{"formula": "AsGeMgP", "sg": "I2_12_12_1, #24", "xc": "LDA", "bulk modulus B_0 [GPa]": 66}
{"formula": "Cd2Sn3O8", "sg": "C2/m", "case": "at 6 GPa", "xc": "PBEsol", "calculated E_gap [eV]": 1.40}
{"formula": "β-HgS", "sg": "F-43m, #216", "case": "+2% equibiaxial strain in (001)", "xc": "optPBE-vdW", "remark": "without LO-TO splitting", "top zone-centre optical mode [cm-1]": 151, "experiment": "HgS (F-43m): highest zone-centre phonon = 177 cm⁻¹ (film, optical spectra)"}
{"formula": "CGa2", "sg": "P6_3/mmc, #194", "xc": "PBEsol+D3(BJ)", "calculated E_gap [eV]": 0.00}
{"formula": "AuPd4", "sg": "Immm, #71", "xc": "r2SCAN+SOC", "electronic density of states near the Fermi level (within about 0.2 eV) [states/eV per atom]": 1.675}
{"formula": "NaTlZnS2", "sg": "C2/m", "xc": "PBEsol", "static dielectric constant": 13.4}
{"formula": "Li6PO5Cl", "sg": "F-43m", "xc": "RPA@r2SCAN", "formation energy from the elements [eV per atom]": -2.39}
{"formula": "C3NNb2Ti2", "sg": "Cmmm, #65", "xc": "PET-MAD-S 1.6 (machine-learned potential)", "remark": "without LO-TO splitting", "top zone-centre optical mode [cm-1]": 702}
{"formula": "scheelite CaO4W", "case": "+1.5% shear deformation between [001] and [110]", "xc": "r2SCAN", "calculated direct gap E_g,dir [eV]": 4.602}
{"formula": "hcp Fe", "sg": "P6_3/mmc, #194", "case": "+1.5% shear deformation between [0001] and [1-100]", "xc": "PBEsol", "min. optical phonon freq. at Γ (imag. as negative) [cm-1]": 247.3}
{"formula": "MoSi4Ti", "sg": "F222, #22", "xc": "PBEsol", "bulk resistivity at room temperature [uOhm cm]": 23.9}
{"formula": "MgAu2ZnGa", "sg": "P3m1", "xc": "PET-MAD-S 1.6 (machine-learned potential)", "remark": "without LO-TO splitting", "top zone-centre optical mode [cm-1]": 274}
{"formula": "Cd2HgZnSe3S", "sg": "Pmm2", "case": "-2.4% biaxial strain in the (001) plane", "xc": "PBEsol", "average volume per atom [Å3/atom]": 25.3}
{"formula": "AuNiPdSn2", "sg": "P3m1, #156", "case": "+0.5% equibiaxial strain in (10-10)", "xc": "optB88-vdW", "electronic density of states near the Fermi level (within about 0.2 eV) [states/eV per atom]": 0.415, "E(ε) − E(0) [meV per atom]": 0.190, "average in-plane normal stress (+ tensile, − compressive) [GPa]": 0.478}
{"formula": "Ba2N2Br", "sg": "C2/c", "xc": "PBEsol", "remark": "without LO-TO splitting", "top zone-centre optical mode [cm-1]": 1311}
{"formula": "Ca2SSe2Sr", "sg": "Immm, #71", "case": "-1.2% equibiaxial strain in (001)", "xc": "LDA", "average volume per atom [Å3/atom]": 24.5}
{"formula": "Al7As5PSb", "sg": "R3m, #160", "xc": "LDA", "electron effective mass m* [m_e]": 0.37}
{"formula": "GeO6Sc2Zn", "sg": "P-3m1, #164", "xc": "r2SCAN0", "calculated direct gap E_g,dir [eV]": 1.037}
{"formula": "Cd2I3Cl3", "sg": "C2", "xc": "HSE06", "m_h* (harmonic average over directions) [m_e]": 1.794, "Voigt–Reuss–Hill shear modulus [GPa]": 1.37, "Young's modulus (Voigt–Reuss–Hill average) [GPa]": 3.50, "highest Γ-point phonon frequency of the simulation cell [cm-1]": 273.2, "Poisson's ratio from the Hill-averaged bulk and shear moduli": 0.280, "aggregate compressional wave velocity V_P [km/s]": 1.209}
{"formula": "Ce2O2Te", "sg": "P-3m1, #164", "xc": "r2SCAN", "remark": "doubtful: so small a gap may close between the k-points", "calculated E_gap [eV]": 0.06, "experiment": "Ce2O2Te (I4/mmm): band gap = 2.1 eV (powder, diffuse reflectance)"}
{"formula": "AsB6P2Sb3", "sg": "P3m1, #156", "case": "-2.4% equibiaxial strain in (10-10)", "xc": "PBEsol", "average volume per atom [Å3/atom]": 14.4}
{"formula": "hexagonal B2Nb", "xc": "LDA", "average volume per atom [Å3/atom]": 8.9}
{"formula": "SeTe2", "sg": "P6_3mc, #186", "case": "+3% strain along the [1-100] axis, no transverse cell relaxation", "xc": "HSE06+D3", "remark": "without LO-TO splitting", "top zone-centre optical mode [cm-1]": 203}
{"formula": "Al4AsNP2", "sg": "Pmm2, #25", "case": "+1% strain along the [001] axis, no transverse cell relaxation", "xc": "LDA", "E(ε) − E(0) [meV per atom]": 0.617, "uniaxial stress (+ tensile, − compressive) [GPa]": 1.243}
{"formula": "Ba4Br3I2P", "sg": "Cm, #8", "xc": "r2SCAN+D3(BJ)-ATM+SOC", "remark": "doubtful: it includes the strain energy of another functional's geometry", "Ba4PI5–Ba4PBr5 mixing energy (C2/m endmembers as reference) [meV per atom]": 10.58}
{"formula": "Cd3Se3TeZn", "sg": "Cm, #8", "case": "ε_[100] = -1.5%, uniaxial", "xc": "DD-RSH-CAM", "calculated direct gap E_g,dir [eV]": 1.780}
{"formula": "CaF6Te", "sg": "Fm-3m, #225", "xc": "SevenNet-0 (machine-learned potential)", "min. optical phonon freq. at Γ (imag. as negative) [cm-1]": -66.14}
{"formula": "stannite Cu2GeHgTe4", "xc": "SevenNet-0 (machine-learned potential)", "average volume per atom [Å3/atom]": 29.6}
{"formula": "L10 FeNi", "sg": "P4/mmm, #123", "case": "+0.5% equibiaxial strain in (110)", "xc": "HSE03", "electronic density of states near the Fermi level (within about 0.2 eV) [states/eV per atom]": 0.351, "spin polarization near the Fermi level [%]": -38.01, "largest local magnetic moment (spin contribution) [Bohr magnetons]": 3.424, "E(ε) − E(0) [meV per atom]": 10.93, "average in-plane normal stress (+ tensile, − compressive) [GPa]": 2.803, "experiment": "unstrained FeNi (alloy, Fm-3m): ordered moment = 2.6 μB (for Fe, neutron diffuse scattering)"}
{"formula": "Ga2O4Sr", "sg": "Fd-3m, #227", "xc": "PBEsol", "⟨ε_∞⟩": 4.169, "n_avg (long-wavelength limit, mean over directions)": 2.042, "extraordinary minus ordinary refractive index": 0.000}
{"formula": "Ca2Cd3Se4Te", "sg": "Cm, #8", "case": "ε_[100] = +2.25%, uniaxial", "xc": "r2SCAN", "remark": "without LO-TO splitting", "top zone-centre optical mode [cm-1]": 205}
{"formula": "O6PbSc2Sn", "sg": "R3, #146", "xc": "r2SCAN", "lattice constant a [Å]": 5.541, "c-axis length [Å]": 14.73, "ρ [g/cm^3]": 6.510, "nearest-neighbor distance averaged over all atoms [Å]": 2.097}